| Crystal | Space group | Functional | Result | expt. |
|---|---|---|---|---|
| Ba2O6PoTi | Fm-3m | DFT (r2SCAN) | magnetization M 0.00 μB/atom | - |
| V3OBr6 | C2/m | r2SCAN+rVV10 | mass density 4.50 g/cm3; formation energy with respect to competing phases 4 meV/atom; cohesive energy E_c 4.12 eV/atom | - |
| Be4MgS5 | C2 | DFT (r2SCAN) | clamped-ion dielectric permittivity ε(∞) 4.71; wavenumber of the lowest optical phonon at the Γ point 119 cm^-1; highest zone-centre phonon wavenumber with the longitudinal-optical (LO) correction 644 cm^-1; average frequency ω_avg of the polar lattice vibrations 419 cm^-1 | - |
| F4H3K | R3 | DFT (r2SCAN) | formation energy per atom -2.04 eV/atom | F4H3K (R-3c): formation enthalpy -1577 kJ/mol (298.15 K, National Bureau of Standards evaluated thermochemical data) |
| MgAl3 | Pm-3m | DFT (r2SCAN) | formation energy per atom 0.01 eV/atom | - |
| AuGeSc | P6_3mc | DFT (r2SCAN) | volume 18.6 A^3/atom | volume 18.34 Å³/atom (diffraction) |
| O11Se2Ta2 | R-3m | r2SCAN+rVV10 | volume 14.2 A^3/atom | - |
| ErS | Fm-3m | DFT (r2SCAN) | volume 20.1 A^3/atom | volume 20.15 Å³/atom (diffraction) |